| Compound | Space group | Case | Theory | Remark | Result | measured |
|---|---|---|---|---|---|---|
| Rb2AgP | Cmcm | - | PET-OMAD-S (machine-learned potential) | - | compression modulus 22 GPa | - |
| Mo₂RuNiSi₂ | R3m, no. 160 | - | PBEsol+DMFT | - | largest long-lived d-shell local moment in the paramagnetic state 0.473 Bohr magnetons; largest instantaneous d-electron local moment 1.847 Bohr magnetons; quasi-particle mass in units of the bare band mass 1.246 | - |
| MnAu6Cd | C2/m | - | DFT-PBEsol | - | average DOS within approximately ±0.2 eV of the Fermi level 0.375 states/eV per atom; electron spin polarization in an energy window around EF -21.44 %; maximum site-projected spin moment 3.994 Bohr magnetons | - |
| C₆H₆N₂O₄S | Cc, no. 9 | - | r2SCAN+D3(BJ) | doubtful | hole effective mass mh* harmonically averaged over directions 2.870 m0 | - |
| BaSn₂O₅ | C2/m, no. 12 | - | rigid-ion Morse (force field) | - | lowest q = 0 optical phonon frequency ν_opt (minus sign if imaginary) 52.38 1/cm | - |
| LaAgGe₂Al | I4̄m2, no. 119 | - | DFT-PBEsol | - | compression modulus 85 GPa | - |
| Sc₃IrZn₂ | P4/mmm, no. 123 | - | DFT (LDA) | - | ΔHf -0.61 eV/atom | - |
| LuIrAl | P-62m | - | DFT-PBEsol | - | average DOS within approximately ±0.2 eV of the Fermi level 0.632 states/eV per atom | - |
| Zr2Pt2Te3Se5 | Pm | +1.6% uniaxial strain along [010] | rev-vdW-DF2 | - | mean atomic volume 25.2 Å3/atom | - |
| UPt2Sn | P63/mmc | +2.4% biaxial strain in the (0001) plane, other dimensions held | PBEsol+SOC | doubtful | magnetic moment 0.20 Bohr magnetons per atom | - |
| Ag₅HF₄ | R3̄m, no. 166 | - | PET-MAD-S 1.6 (machine-learned potential) | without LO-TO splitting | highest Γ-point phonon frequency 473 1/cm | - |
| C₇H₅NO₅ | P1̄, no. 2 | - | DFT (LDA) | - | calculated VBM–CBM gap 2.47 eV | - |
| ordered In₀.₆Al₀.₄P | C2/m, no. 12 | +1.2% biaxial strain in the (001) plane | DFT-r2SCAN | - | lattice parameter a 12.69 Å; length of lattice vector b 3.788 Å; c-axis lattice parameter 9.227 Å; volumetric mass density 4.796 g/cc; average nearest-neighbor distance 2.606 Å; shortest bond length from Al to its first coordination sphere 2.543 Å | - |
| Co₂CuAl₄ | R3̄m, no. 166 | - | GAM | doubtful: it relaxed to a cell whose proportions differ from the given one's by over 8% | average DOS within approximately ±0.2 eV of the Fermi level 0.610 states/eV per atom | - |
| C₄HN₅ | P2₁/c, no. 14 | +0.5% uniaxial strain along [100] | rVV10 | - | mean atomic volume 12.3 Å3/atom | unstrained C4HN5 (P21/c): volume 12.72 Å³/atom (200 K, diffraction) |
| CaIn₂SiO₆ | Cc, no. 9 | -3.6% biaxial strain in the (001) plane | r2SCAN0 | - | calculated lowest direct bandgap 5.035 eV | - |
| MnBr₂ | P4/nbm, no. 125 | - | DFT (LDA) | - | maximum site-projected spin moment 4.727 Bohr magnetons | MnBr2 (CdI2 type, P-3m1): ordered moment 5 μB (for Mn) |
| tetragonal Fe₂B | I4/mcm, no. 140 | - | vdW-DF-cx | - | magnetic moment 1.22 Bohr magnetons per atom | saturation moment per atom 1.27 μB (0 K, absolute saturation) |
| LaAlS₃ | R3̄c, no. 167 | +1.5% uniaxial strain along [1-100] | DFT-HSE06 | - | strain energy per atom 0.858 meV per atom; tension-positive uniaxial stress 1.163 GPa | - |
| Ni3Pd6Sn2Bi | P3m1 | - | DFT-r2SCAN | - | volumetric mass density 11.31 g/cc; average nearest-neighbor distance 2.621 Å; lattice parameter a 4.422 Å; c-axis lattice parameter 10.94 Å; mean distance between the Pd site and its first-shell neighbors 2.831 Å | - |
| CdPbTeO₆ | P312, no. 149 | - | DFT-PBEsol | - | average DOS within approximately ±0.2 eV of the Fermi level 0.322 states/eV per atom | - |
| NaGaTe₂ | R3̄m, no. 166 | - | DFT-r2SCAN | - | average DOS within approximately ±0.2 eV of the Fermi level 0.216 states/eV per atom; average electron speed at the Fermi level 4.024 10⁵ m/s | - |
| Mg2Hg3Se5 | I-4m2 | - | PET-MAD-S 1.6 (machine-learned potential) | - | lowest q = 0 optical phonon frequency ν_opt (minus sign if imaginary) 22.29 1/cm | - |
| Lu₂SeO₅ | Aem2, no. 39 | - | r2SCAN+rVV10 | - | hole effective mass mh* harmonically averaged over directions 1.932 m0 | - |